When Co3FeTi2Ge2 (space group Pn-3m, cubic) is calculated with r²SCAN (remark: the magnetic order is undecided), the largest atomic magnetic moment is 1.29 Bohr magnetons, the volume magnetization μ0M is 0.36 T, the Fermi-level spin polarization magnitude is 96 % and the ferromagnetic stabilization energy relative to the lowest competing magnetic order is -1 meV per magnetic atom. When TiS2 (space group R-3m, rhombohedral) is calculated with HSE06+D3, the magnetic moment per atom is 0.00 Bohr magnetons per atom. When V2P (space group Pnma, orthorhombic) is calculated with r²SCAN, the density is 5.86 g/cm3, the energy relative to competing phases is -9 meV per atom, the cohesive energy is 5.11 eV per atom and the density of states at the Fermi energy is 0.64 per eV per atom. When BeBiB3O7 (space group Pc, monoclinic) is calculated with HSE06, the magnetic moment per atom is 0.00 Bohr magnetons per atom. When Ga3Mo3Si2As(201) surface (space group C2, monoclinic) is calculated with r²SCAN+rVV10, the surface energy is 1.99 J m⁻². We ran r²SCAN0 on Mg8WO32S7 (space group Cmm2, orthorhombic) and found that its calculated band gap Eg is 7.96 eV. We ran r²SCAN on In2Zr3N2 (space group P6_3/mmc, hexagonal) and found that its atomic volume is 16.6 Å^3/atom. When Ga4Bi2O9 (space group Pbam, orthorhombic) is calculated with HSE06, the atomic volume is 13.1 Å^3/atom. As measured, it has a volume of 12.27 Å³/atom (293 K, diffraction). We ran r²SCAN+rVV10 on Sc(O2)(OH)·3H2O (space group Cm, monoclinic) and found that its atomic volume is 8.2 Å^3/atom. We ran r²SCAN+rVV10 on AlPdTe2 (space group R-3m, rhombohedral) and found that its E_exf is 18.0 meV/Å^2. When VAcO4 (space group I4_1/amd, tetragonal) is calculated with DD-RSH-CAM with spin-orbit coupling, the calculated bandgap difference (lowest direct − fundamental, DD-RSH-CAM) is 0.14 eV. We ran r²SCAN on FeTcTi2(001) surface (space group P4/mmm, tetragonal) and found that its surface energy is 2.32 J m⁻². When Nb2Tl3Se4 (space group R3m, rhombohedral) is calculated with r²SCAN+rVV10, the E_exf is 37.2 meV/Å^2 and the exfoliation energy E_exf (dispersion term omitted) is 18.9 meV/Å^2. When CdCu8Mg7P8 (space group P-4m2, tetragonal) is calculated with r²SCAN, the modulus of rigidity (G) is 36 GPa and the Young modulus is 95 GPa. When TiHf11Mg11NaB48 (space group P6/mmm, hexagonal) is calculated with r²SCAN, the atomic volume is 9.8 Å^3/atom. When Ni2Mg3(321) surface (space group P4_132, cubic) (treated as non-magnetic) is calculated with r²SCAN, the surface energy is 1.16 J m⁻².